| Compound | Space group | Case | expt. | Theory | Remark | Result |
|---|---|---|---|---|---|---|
| Al3PAs2 | Imm2 | on the lattice of Ga3PAs2 | - | GFN1-xTB (tight binding) | - | polycrystalline shear modulus in the Voigt-Reuss-Hill approximation 28.15 GPa; Young's modulus (Voigt–Reuss–Hill average) 68.87 GPa; isotropic Poisson ratio (VRH) 0.223; polycrystalline longitudinal sound velocity 5.056 km/s; aggregate shear-wave velocity VS 3.019 km/s; Debye temperature from elastic constants 347.5 K |
| Ti2VMoN4 | Cm | - | - | PET-MAD-S 1.6 (machine-learned potential) | - | polycrystalline shear modulus in the Voigt-Reuss-Hill approximation 142.6 GPa; Young's modulus (Voigt–Reuss–Hill average) 366.5 GPa; isotropic Poisson ratio (VRH) 0.285; polycrystalline longitudinal sound velocity 8.506 km/s; aggregate shear-wave velocity VS 4.662 km/s; Debye temperature from elastic constants 732.0 K |
| KLi2AsO4 | I-42m | - | - | GGA-PBEsol | - | polycrystalline shear modulus in the Voigt-Reuss-Hill approximation 32.58 GPa; Young's modulus (Voigt–Reuss–Hill average) 82.09 GPa; second-order elastic constant C11 112.8 GPa; second-order elastic constant C12 48.03 GPa; second-order elastic constant C13 34.44 GPa |
| InScN2 (indium scandium nitride) | #156 | - | - | PET-OMat-S (machine-learned potential) | - | polycrystalline shear modulus in the Voigt-Reuss-Hill approximation 50.28 GPa; Young's modulus (Voigt–Reuss–Hill average) 133.4 GPa; second-order elastic constant C11 211.4 GPa; second-order elastic constant C12 105.9 GPa; second-order elastic constant C13 90.24 GPa; second-order elastic constant C33 167.9 GPa |
| barium titanium oxide | #221 | fixed PbTiO3 cell | unstrained BaTiO3 (P4mm): shear modulus 38 GPa (ceramic, 298 K, about 99% dense, ultrasonic); unstrained BaTiO3 (cubic, Pm-3m): Young's modulus 120 GPa (ceramic, above Tc), C11 214 GPa, C12 140 GPa, C44 119 GPa | DFT-LDA | - | polycrystalline shear modulus in the Voigt-Reuss-Hill approximation 142.6 GPa; Young's modulus (Voigt–Reuss–Hill average) 356.5 GPa; second-order elastic constant C11 424.2 GPa; second-order elastic constant C12 144.7 GPa; second-order elastic constant C44 144.5 GPa |
| lonsdaleite (carbon) | #194 | - | C (cubic, Fd-3m): shear modulus 532.23 GPa (298 K, quasi-isotropic); C (diamond, Fd-3m): Young's modulus 1141 GPa (natural diamond) | GGA-PBE | - | polycrystalline shear modulus in the Voigt-Reuss-Hill approximation 528.9 GPa; Young's modulus (Voigt–Reuss–Hill average) 1125 GPa; second-order elastic constant C11 1185 GPa; second-order elastic constant C12 90.22 GPa; second-order elastic constant C13 7.59 GPa |
| AuBe intermetallic | #221 | - | - | PET-OMat-S (machine-learned potential) | - | polycrystalline shear modulus in the Voigt-Reuss-Hill approximation 47.25 GPa; Young's modulus (Voigt–Reuss–Hill average) 127.2 GPa; structural energy difference relative to the P213 form 44.53 meV per atom |
| CaCr2PAs | I4mm | - | - | MACE-MPA-0 (machine-learned potential) | doubtful: it relaxed to a cell whose proportions differ from the given one's by over 8% | polycrystalline shear modulus in the Voigt-Reuss-Hill approximation 24.62 GPa; Young's modulus (Voigt–Reuss–Hill average) 64.97 GPa; second-order elastic constant C11 126.2 GPa; second-order elastic constant C12 42.20 GPa; second-order elastic constant C13 48.62 GPa; second-order elastic constant C33 56.01 GPa |
| In6P2As3Sb | P3m1 | - | - | PET-OMAD-S (machine-learned potential) | - | polycrystalline shear modulus in the Voigt-Reuss-Hill approximation 26.92 GPa; Young's modulus (Voigt–Reuss–Hill average) 70.82 GPa; second-order elastic constant C11 100.9 GPa; second-order elastic constant C12 41.30 GPa; second-order elastic constant C13 50.38 GPa; second-order elastic constant C33 89.04 GPa |
| CdHgZn2Se4 (cadmium mercury zinc selenide) | #156 | - | - | PET-OMAD-S (machine-learned potential) | - | polycrystalline shear modulus in the Voigt-Reuss-Hill approximation 19.05 GPa; Young's modulus (Voigt–Reuss–Hill average) 51.25 GPa; second-order elastic constant C11 77.34 GPa; second-order elastic constant C12 42.69 GPa; second-order elastic constant C13 39.00 GPa; second-order elastic constant C33 102.4 GPa |
| NaPt4Sb2 (sodium platinum antimonide) | #166 | - | - | PET-OMAD-S (machine-learned potential) | - | polycrystalline shear modulus in the Voigt-Reuss-Hill approximation 16.00 GPa; Young's modulus (Voigt–Reuss–Hill average) 44.35 GPa; second-order elastic constant C11 189.6 GPa; second-order elastic constant C12 115.6 GPa; second-order elastic constant C13 33.04 GPa; second-order elastic constant C33 43.13 GPa |
| Sc3B5N8 | C2 | - | - | PET-OMat-S (machine-learned potential) | - | polycrystalline shear modulus in the Voigt-Reuss-Hill approximation 55.66 GPa; Young's modulus (Voigt–Reuss–Hill average) 143.0 GPa; isotropic Poisson ratio (VRH) 0.284; polycrystalline longitudinal sound velocity 7.781 km/s; aggregate shear-wave velocity VS 4.270 km/s; Debye temperature from elastic constants 652.8 K |
| niobium monoarsenide | #109 | fixed NbP cell | - | DFT-LDA | - | polycrystalline shear modulus in the Voigt-Reuss-Hill approximation 112.8 GPa; Young's modulus (Voigt–Reuss–Hill average) 298.3 GPa; second-order elastic constant C11 434.3 GPa; second-order elastic constant C12 254.3 GPa; second-order elastic constant C13 212.6 GPa; second-order elastic constant C33 338.1 GPa |
| Ge1 Si5 Sn2 | #156 | - | - | SevenNet-l3i5 (machine-learned potential) | - | polycrystalline shear modulus in the Voigt-Reuss-Hill approximation 29.65 GPa; Young's modulus (Voigt–Reuss–Hill average) 76.00 GPa; second-order elastic constant C11 99.03 GPa; second-order elastic constant C12 39.80 GPa; second-order elastic constant C13 33.20 GPa; second-order elastic constant C33 112.2 GPa |
| Ca2 F1 Sb1 | #123 | - | - | SevenNet-0 (machine-learned potential) | - | polycrystalline shear modulus in the Voigt-Reuss-Hill approximation 19.78 GPa; Young's modulus (Voigt–Reuss–Hill average) 51.47 GPa; second-order elastic constant C11 65.06 GPa; second-order elastic constant C12 41.26 GPa; second-order elastic constant C13 24.90 GPa; second-order elastic constant C33 76.20 GPa |
| As2 Ga3 P1 | #156 | fixed Al3PAs2 cell | - | GFN1-xTB (tight binding) | - | polycrystalline shear modulus in the Voigt-Reuss-Hill approximation 35.73 GPa; Young's modulus (Voigt–Reuss–Hill average) 95.11 GPa; second-order elastic constant C11 149.5 GPa; second-order elastic constant C12 70.03 GPa; second-order elastic constant C13 61.64 GPa; second-order elastic constant C33 158.0 GPa |
| monoclinic indium(II) selenide | #12 | - | - | PBE+D3(BJ) | - | polycrystalline shear modulus in the Voigt-Reuss-Hill approximation 18.69 GPa; Young's modulus (Voigt–Reuss–Hill average) 47.23 GPa; structural energy difference relative to the P-6m2 form -2.34 meV per atom |
| Ge2STe | R-3m | - | - | PET-OMAD-S (machine-learned potential) | - | polycrystalline shear modulus in the Voigt-Reuss-Hill approximation 41.50 GPa; Young's modulus (Voigt–Reuss–Hill average) 101.7 GPa; second-order elastic constant C11 112.8 GPa; second-order elastic constant C12 35.95 GPa; second-order elastic constant C13 38.25 GPa; second-order elastic constant C33 103.5 GPa |
| Zr2Ta5C7 (zirconium tantalum carbide) | #12 | - | - | MACE-MPA-0 (machine-learned potential) | - | polycrystalline shear modulus in the Voigt-Reuss-Hill approximation 219.4 GPa; Young's modulus (Voigt–Reuss–Hill average) 545.2 GPa |
| CsCl-type ZnLa | - | - | - | PET-OMat-S (machine-learned potential) | - | polycrystalline shear modulus in the Voigt-Reuss-Hill approximation 17.70 GPa; Young's modulus (Voigt–Reuss–Hill average) 46.79 GPa; second-order elastic constant C11 52.81 GPa; second-order elastic constant C12 39.16 GPa; second-order elastic constant C44 32.79 GPa; isotropic Poisson ratio (VRH) 0.322 |
| In2GaN3 (indium gallium nitride) | #156 | - | - | GGA-PBEsol | - | polycrystalline shear modulus in the Voigt-Reuss-Hill approximation 60.91 GPa; Young's modulus (Voigt–Reuss–Hill average) 160.5 GPa; second-order elastic constant C11 240.6 GPa; second-order elastic constant C12 100.1 GPa; second-order elastic constant C13 86.97 GPa; second-order elastic constant C33 293.7 GPa |
| Hg3 S2 Te1 | #156 | - | - | GGA-PBE | - | polycrystalline shear modulus in the Voigt-Reuss-Hill approximation 13.24 GPa; Young's modulus (Voigt–Reuss–Hill average) 35.97 GPa; second-order elastic constant C11 63.82 GPa; second-order elastic constant C12 31.93 GPa; second-order elastic constant C13 29.11 GPa; second-order elastic constant C33 73.92 GPa |
| Li8GeO6 | R-3 | - | - | SevenNet-l3i5+D3(BJ) (machine-learned potential) | - | polycrystalline shear modulus in the Voigt-Reuss-Hill approximation 67.25 GPa; Young's modulus (Voigt–Reuss–Hill average) 165.6 GPa; second-order elastic constant C11 191.6 GPa; second-order elastic constant C12 68.75 GPa; second-order elastic constant C13 51.48 GPa; second-order elastic constant C33 198.1 GPa |
| Mg | Im-3m | - | Mg (P63/mmc): shear modulus 17.3 GPa (single crystal, Hill average of measured single-crystal constants), Poisson's ratio 0.29 (isotropic); Mg (hexagonal, P63/mmc): Young's modulus 45 GPa | MEAM (force field) | - | polycrystalline shear modulus in the Voigt-Reuss-Hill approximation 18.68 GPa; Young's modulus (Voigt–Reuss–Hill average) 48.06 GPa; second-order elastic constant C11 46.77 GPa; second-order elastic constant C12 32.85 GPa; second-order elastic constant C44 35.25 GPa; isotropic Poisson ratio (VRH) 0.286 |